DFT results

Formula; Symmetry; System; Method; Remark; Result; experimental value
cubic calcium disilicide; P4332; -; DFT (r2SCAN); -; "longitudinal speed of sound in a polycrystal 6.474 km/s; transverse speed of sound in a polycrystal 3.241 km/s; elastic Debye temperature 389.8 K"; -
trigonal AcScTeO6; P312; +1% uniaxial strain parallel to [0001]; revTPSS; -; calculated smallest direct gap 3.138 eV; -
rhombohedral Si4GePt3; R3; -; DFT (PBEsol); -; volume 16.6 Å³/atom; -
TiAuGa; F-43m; -; TASK; -; electron effective mass 0.87 m_e; -
rhombohedral InAlO3; R3m; -2.4% biaxial strain parallel to (11-20); LAK; -; volume 10.8 Å³/atom; -
trigonal BaAlSnH; P3m1; -; r2SCAN+D3(BJ); -; volume 24.2 Å³/atom; -
tetragonal ordered In0.75Ga0.25As; P-4m2; -; AM05; without LO-TO splitting; highest zone-center phonon 239 cm-1; -
trigonal W3NbC2Si2; P3m1; -; PET-OMat-S (machine-learned potential); -; volume 13.2 Å³/atom; -
tetragonal lutetium orthoarsenate; I41/a; -; SevenNet-0+D3(BJ) (machine-learned potential); -; volume 11.2 Å³/atom; LuAsO4 (I41/amd): volume = 12.53 Å³/atom (diffraction)
tetragonal BaNiSnGe2; I4mm; -; DFT (r2SCAN); -; "lattice constant a 4.621 Å; lattice constant c 10.36 Å; density 6.907 g/cm³; mean distance to the nearest neighbour 2.687 Å"; -
PbCu2O2; I41/amd; -; MACE-MPA-0 (machine-learned potential); -; highest zone-centre vibration of the computed cell 574.0 cm⁻¹; -
rhombohedral Sc4In3N7; R3m; uniaxial strain ∥ [0001]: -4.5%, transverse dimensions constant; DFT (r2SCAN); -; static dielectric constant 33.8; -